First-principles data

crystal  space group  case  functional  remark  highest zone-center phonon [cm-1]  expt.
HfZrN2  P-6m2  -  r²SCAN  without LO-TO splitting  636  -
pyrite-type SiP2  Pa-3  -  PBEsol  without LO-TO splitting  475  highest zone-centre phonon 485 cm⁻¹ (Raman scattering)
CsCl-type CaHg  -  -  LDA  without LO-TO splitting  141  -
Au2Na  Fd-3m  -  PBEsol  without LO-TO splitting  208  -
C4Hf2NbTa  P4/mmm  -  MACE-MPA-0 (machine-learned potential)  without LO-TO splitting  661  -
AgAlLi2  F-43m  -  LDA  without LO-TO splitting  415  -
SbPS4 (antimony thiophosphate)  I-4  -  PBEsol  without LO-TO splitting  520  -
niggliite (PtSn)  -  4 GPa  optB88-vdW  without LO-TO splitting  181  -
C2SiTi  R3m  -  SevenNet-0 (machine-learned potential)  doubtful: it relaxed to a cell whose proportions differ from the given one's by over 8%; without LO-TO splitting  1497  -
Hf2Li  I4/mmm  -  PET-OMat-S (machine-learned potential)  without LO-TO splitting  359  -
Mg3Sb2  P-3m1  -1.5% uniaxial strain along [11-20]  PET-MAD-S 1.6+D3(BJ) (machine-learned potential)  without LO-TO splitting  256  -
Al4As3Sb  P3m1  -  PBEsol  without LO-TO splitting  374  -
Be (beryllium)  P63/mmc  10 GPa  PBE+D3  without LO-TO splitting  795  -
antifluorite rubidium sulfide  Fm-3m  6 GPa  PBEsol  without LO-TO splitting  216  -
HfSe4Sn  I-4  -  PBEsol  without LO-TO splitting  236  -
ScAuC  P63mc  -  PET-OMat-S (machine-learned potential)  without LO-TO splitting  454  -
MoTaW2  Pmmm  -  PBEsol  without LO-TO splitting  254  -
C2MoW  P-3m1  -  PET-OMAD-S (machine-learned potential)  without LO-TO splitting  730  -
RuSi2W  Fm-3m  -  PET-OMAD-S (machine-learned potential)  without LO-TO splitting  319  -
K2PtBr4 (potassium tetrabromoplatinate(II))  P4/mmm  -  PBEsol  without LO-TO splitting  236  highest zone-centre phonon 232 cm⁻¹ (powder, far-infrared transmission)
AlNbRhRu  P4mm  -  PBEsol  without LO-TO splitting  347  -
Sr2NI  R-3m  -  PBEsol  without LO-TO splitting  351  -
cubic rhenium trioxide  -  uniaxially strained by -2.25% along [110], zero transverse strain  PBEsol  without LO-TO splitting  788  -
TiTaRu2  P4/mmm  -  PBEsol  without LO-TO splitting  278  -